{"compound": "hexagonal close-packed elemental ruthenium", "method": "r²SCAN", "remark": "without LO-TO splitting", "highest zone-center phonon [cm-1]": 260}
{"compound": "MgS", "space_group": "F-43m", "measured": "MgS (Fm-3m): highest zone-centre phonon = 240 cm⁻¹ (infrared spectroscopy)", "method": "SCAN", "remark": "without LO-TO splitting", "highest zone-center phonon [cm-1]": 343}
{"compound": "hexagonal AlAu4Ag", "space_group": "No. 187", "method": "PET-OMat-S (machine-learned potential)", "remark": "without LO-TO splitting", "highest zone-center phonon [cm-1]": 192}
{"compound": "WNb3", "space_group": "P4/mmm", "system": "+0.8% biaxial strain in the (100) plane", "method": "PET-OMat-S (machine-learned potential)", "remark": "without LO-TO splitting", "highest zone-center phonon [cm-1]": 235}
{"compound": "trigonal AlGa2In3P6", "space_group": "No. 156", "method": "PET-MAD-S 1.6 (machine-learned potential)", "remark": "without LO-TO splitting", "highest zone-center phonon [cm-1]": 447}
{"compound": "trigonal LaZnKH6", "space_group": "No. 156", "method": "r²SCAN+D3(BJ)-ATM", "remark": "without LO-TO splitting", "highest zone-center phonon [cm-1]": 1354}
{"compound": "orthorhombic AlB5As6", "space_group": "No. 38", "method": "GFN1-xTB (tight binding)", "remark": "without LO-TO splitting", "highest zone-center phonon [cm-1]": 945}
{"compound": "orthorhombic InBSbAs", "space_group": "No. 25", "method": "GGA-PBE", "remark": "without LO-TO splitting", "highest zone-center phonon [cm-1]": 602}
{"compound": "trigonal PtZrS4", "space_group": "No. 156", "method": "PBE+D3(BJ)", "remark": "without LO-TO splitting", "highest zone-center phonon [cm-1]": 343}
{"compound": "trigonal In2PSb", "space_group": "No. 156", "system": "uniaxial strain ∥ [0001]: +1.5%, transverse dimensions constant", "method": "GGA-PBE", "remark": "without LO-TO splitting", "highest zone-center phonon [cm-1]": 269}
{"compound": "tetragonal Cu2RuTa", "space_group": "No. 123", "method": "PET-OMat-S (machine-learned potential)", "remark": "without LO-TO splitting", "highest zone-center phonon [cm-1]": 228}
{"compound": "TiOSe", "space_group": "F-43m", "method": "MACE-MPA-0 (machine-learned potential)", "remark": "without LO-TO splitting", "highest zone-center phonon [cm-1]": 284}